{"compound": "CaBiS₂Br", "space_group": "C2/m, no. 12", "system": "biaxially strained by +1% in the (010) plane", "method": "PBEsol", "E_strained − E_unstrained [meV atom⁻¹]": 1.023, "average in-plane stress (tensile positive) [GPa]": 0.606}
{"compound": "CsLaTi₂O₆", "space_group": "C2/m, no. 12", "method": "PBEsol", "remark": "doubtful", "electron band mass [m_e]": 2.20}
{"compound": "MgAl2Te4", "space_group": "P4/nbm", "method": "HSE06", "calculated smallest direct gap [eV]": 0.620}
{"compound": "thortveitite-type scandium disilicate", "system": "biaxially strained by +3% in the (100) plane", "method": "mBEEF", "E_strained − E_unstrained [meV atom⁻¹]": 16.48, "average in-plane stress (tensile positive) [GPa]": 7.663}
{"compound": "BaAuGa₃", "space_group": "I4mm, no. 107", "method": "HSE06", "DOS within ~0.2 eV of EF [states/eV per atom]": 0.354, "G_VRH [GPa]": 28.75, "VRH Young's modulus [GPa]": 74.18, "second-order elastic constant C11 [GPa]": 98.80, "second-order elastic constant C12 [GPa]": 22.96, "second-order elastic constant C13 [GPa]": 50.89}
{"compound": "ordered Sr₀.₂Ca₀.₈O", "space_group": "C2/m, no. 12", "system": "biaxially strained by -1.6% in the (001) plane", "method": "HSE06", "calculated band-gap energy [eV]": 5.12}
{"compound": "Ti₃C₂Ge", "space_group": "P6₃/mmc, no. 194", "system": "biaxially strained by -0.8% in the (0001) plane", "method": "SevenNet-l3i5 (machine-learned potential)", "cell volume per atom [Å3/atom]": 12.3}
{"compound": "ordered ScSe₀.₅S₀.₅", "space_group": "R3̄m, no. 166", "method": "LDA", "DOS within ~0.2 eV of EF [states/eV per atom]": 0.489, "average Fermi velocity [10⁵ m/s]": 4.407, "relative total energy (R3m phase taken as zero) [meV atom⁻¹]": 12.83}
{"compound": "Al₂Te₅", "space_group": "Cmc2₁, no. 36", "system": "biaxially strained by -1% in the (001) plane", "method": "r²SCANh+SOC", "calculated smallest direct gap [eV]": 1.704}
{"compound": "LaZn₂Ge₂", "space_group": "C2/m, no. 12", "method": "HSE06", "DOS within ~0.2 eV of EF [states/eV per atom]": 0.311}
{"compound": "chalcopyrite CuAlS2", "space_group": "I-42d", "method": "HSE06", "heat of formation [eV per atom]": -0.99}
{"compound": "VIrO₄", "space_group": "Cmmm, no. 65", "method": "r²SCAN+SOC", "DOS within ~0.2 eV of EF [states/eV per atom]": 0.537, "largest local magnetic moment (spin contribution) [Bohr magnetons]": 1.017, "magnitude of the largest atomic orbital magnetic moment [Bohr magnetons]": 0.010}
{"compound": "Mg6In2O", "space_group": "P4/mmm", "method": "MACE-MPA-0 (machine-learned potential)", "remark": "without LO-TO splitting", "ω_max(Γ) [1/cm]": 245}
{"compound": "Y₃Cu₂PdIn₃", "space_group": "P6̄2m, no. 189", "method": "optB88-vdW", "cell volume per atom [Å3/atom]": 21.5}
{"compound": "In2GeS", "space_group": "I-42d", "method": "HSE06", "Γ-point frequency of the computational cell's topmost phonon branch [1/cm]": 246.6}
{"compound": "ordered In₀.₅Ga₀.₅S", "space_group": "R3m, no. 160", "system": "biaxially strained by -3% in the (0001) plane", "method": "PBE0", "calculated smallest direct gap [eV]": 3.356}
{"compound": "ZrPtO₄", "space_group": "I4₁md, no. 109", "method": "SevenNet-l3i5 (machine-learned potential)", "wavenumber of the lowest-lying optical phonon at the Brillouin zone centre (negative if imaginary) [1/cm]": 82.74}
{"compound": "antimony sulfide", "space_group": "P2₁/c, no. 14", "method": "BEEF-vdW", "cell volume per atom [Å3/atom]": 30.1, "observed": "Sb2S3 (Pnma): volume 24.36 Å³/atom (diffraction)"}
{"compound": "ordered Sn₀.₂₅Si₀.₇₅", "space_group": "P3m1, no. 156", "method": "r2SCAN", "wavenumber of the lowest-lying optical phonon at the Brillouin zone centre (negative if imaginary) [1/cm]": 75.80, "average lattice thermal conductivity at 300 K [W/mK]": 54.64, "lattice contribution to the thermal conductivity normal to the c axis at 300 K [W/mK]": 64.23, "κL,c(300 K) [W/mK]": 35.44, "κl,avg (300 K, no isotope scattering) [W/mK]": 63.02}
{"compound": "ordered Ta₀.₅Nb₀.₅W₅", "space_group": "P1̄, no. 2", "method": "PBEsol", "cell volume per atom [Å3/atom]": 15.9}
{"compound": "SrCaCdAsSb", "space_group": "Cmc2₁, no. 36", "method": "LDA", "remark": "doubtful: it includes the strain energy of another functional's geometry", "heat of formation [eV per atom]": -0.93}
{"compound": "Ni₂CuIn₄", "space_group": "I4/mmm, no. 139", "method": "LDA", "remark": "doubtful", "DOS within ~0.2 eV of EF [states/eV per atom]": 0.364}
{"compound": "VNi₅", "space_group": "P4/mmm, no. 123", "method": "r²SCAN+SOC", "DOS within ~0.2 eV of EF [states/eV per atom]": 1.093, "largest local magnetic moment (spin contribution) [Bohr magnetons]": 0.787, "magnitude of the largest atomic orbital magnetic moment [Bohr magnetons]": 0.051}
{"compound": "Zr2Ti2PbAs", "space_group": "I4mm", "system": "on the lattice of Zr2Ti2PbSb", "method": "PBEsol", "wavenumber of the lowest-lying optical phonon at the Brillouin zone centre (negative if imaginary) [1/cm]": 81.81}